r2SCAN predicts that AgCuTi in I4mm has a mean atomic volume of 15.1 A^3/atom. r2SCAN predicts that CuRu2W in P4/mmm (same cell size and shape as WPt2Cu) has an electronic DOS in a window of about ±0.2 eV centered on the Fermi energy of 1.240 states/eV per atom, a ħω_p (directional average) of 6.284 eV, a Drude plasma frequency for light polarized in the basal plane of 6.898 eV, an unscreened plasma frequency along c of 4.827 eV, a ρ0λ averaged over transport directions of 5.854 10⁻¹⁶ Ω m² and a ρ0λ within the basal plane of 4.982 10⁻¹⁶ Ω m². r2SCAN predicts that AlB4N5 in R3m (-0.5% biaxial strain in the (0001) plane) has a ΔE vs. the undeformed cell of 1.032 meV/atom and an avg. in-plane stress (+ = tension) of -4.242 GPa. PBEsol gives SrSnP in P4/nmm a ΔEf of -0.78 eV atom⁻¹. HSE06 predicts that ordered Hf0.5Zr0.5Ag in P4mm has a C13 of 95.31 GPa, a C33 of 148.7 GPa, a C44 of 74.02 GPa, a VRH Poisson's ratio of 0.298, a polycrystalline P-wave velocity of 4.299 km s⁻¹ and a shear sound speed (polycrystalline) of 2.307 km s⁻¹. LDA predicts that Li2Mg2SbP in P4mm has a ΔEf of -0.56 eV atom⁻¹. PBEsol predicts that Au2LaGe2 in I4/mmm has an electron-phonon resistivity at 300 K of 24.1 μΩ-cm. PBEsol predicts that Ga3Pd2Sc3Si in P-62m (remark: doubtful) has an electronic DOS in a window of about ±0.2 eV centered on the Fermi energy of 0.380 states/eV per atom. HSE06 predicts that Os2Mg2P in P4/mbm has a mean atomic volume of 15.9 A^3/atom. SevenNet-0+D3(BJ) (machine-learned potential) predicts that AlLiTe2O8 in C2/m has a lowest zone-center optical phonon frequency (negative if imaginary) of 95.36 cm⁻¹. DSH predicts that ordered Hg0.5Zn0.5Se0.5S0.5 in Cc (uniaxial strain ε = +1.2% along [010]) has a computed band gap Eg of 1.47 eV. PET-MAD-S 1.6 (machine-learned potential) predicts that PtSrBa in I4mm has a Hill shear modulus of 13.26 GPa, a modulus of elasticity (Hill average) of 34.06 GPa, a C11 of 72.61 GPa, a C12 of 15.19 GPa, a C13 of 6.49 GPa and a C33 of 44.30 GPa. r²SCAN+SOC predicts that V2Ta2CN in P3m1 (same cell size and shape as Ta2Nb2CN) has an electronic DOS in a window of about ±0.2 eV centered on the Fermi energy of 0.547 states/eV per atom. r2SCAN predicts that Nb2Ta2CN in Imm2 (remark: doubtful) has a λe-ph of 1.575 and a conduction-electron mean free path at room temperature of 0.906 nm. HSE06 predicts that Li2MgSiSe4 in I-42m has a mass per unit volume of 3.387 g/cc, an average nearest-neighbor distance ⟨dNN⟩ of 2.383 angstrom, a lattice parameter along the a axis of 5.683 angstrom and a mean distance d_avg of the 4 nearest atoms from the Li site of 2.522 angstrom. r2SCAN gives CuAsS2 in Pnma (same cell size and shape as CuSbS2) an average nearest-neighbor distance ⟨dNN⟩ of 2.242 angstrom and a mean distance d_avg of the 3 nearest atoms from the As site of 2.372 angstrom. SG4 gives Al2IrRhBa in I-4m2 a mean atomic volume of 20.1 A^3/atom. r2SCAN predicts that InScHf in P4/nmm has a lowest zone-center optical phonon frequency (negative if imaginary) of 75.15 cm⁻¹. MACE-MPA-0 (machine-learned potential) gives Au2AgPd3O6 in P2/m a bulk modulus of 117 GPa. r²SCAN+D3(BJ) gives tetragonal CHN a computed band gap Eg of 7.08 eV. PBEsol predicts that CuAuCo in P3m1 (biaxially strained by +3% in the (11-20) plane, cell otherwise fixed) has a magnetization M of 0.58 μ_B/atom. HSE06 predicts that MnAlSi in Pnma (remark: doubtful) has a harmonic average of the effective mass of holes over crystal directions of 1.054 m_0. AM05 gives In4CdP4Se in R3m an electron effective mass m* of 0.04 m_0. r2SCAN predicts that Sr2CoZnO2Se2 in P3m1 (remark: not the ground state) has a max. atomic spin moment ms of 2.337 μ_B. G0W0+BSE gives K2NaH2F in Cm a lowest direct exciton binding energy of 1.249 eV, an energy of the lowest optically active exciton of 5.145 eV and a refractive index at 589 nm including excitonic effects of 1.624. HSE06 predicts that ordered Ga0.5Al0.5P0.75As0.25 in P3m1 (same cell size and shape as Ga2Al2P3Sb) (remark: without LO-TO splitting) has a highest Γ-point phonon frequency of 425 cm⁻¹. HSE06 gives high-pressure clinoenstatite (MgSiO3) a computed band gap Eg of 6.66 eV. Measurements on MgSiO3 (enstatite, Pbca) find a band gap of 8.8 eV (300 K, normal-incidence specular reflectance). r²SCAN+D3(BJ)-ATM predicts that NbAlO4 in F-43m has a mean atomic volume of 23.5 A^3/atom. PET-OMat-S (machine-learned potential) predicts that Cu2Mg2Sr in Fmmm has a mean atomic volume of 22.3 A^3/atom. HSE06 gives ordered Hf0.5Ti0.5IrAgGa in P-4m2 (same cell size and shape as HfTiIr2Cu2Ga2) an electronic DOS in a window of about ±0.2 eV centered on the Fermi energy of 0.492 states/eV per atom. TM gives SrO2 in Cmcm (uniaxial strain ε = +2.25% along [001]) (remark: doubtful: it relaxed to a cell whose proportions differ from the given one's by over 8%) a mean atomic volume of 17.4 A^3/atom. Measurements on unstrained SrO2 (I4/mmm) find a volume of 13.76 Å³/atom (diffraction). r2SCAN gives HfSiP2 in Pm a mean atomic volume of 16.5 A^3/atom.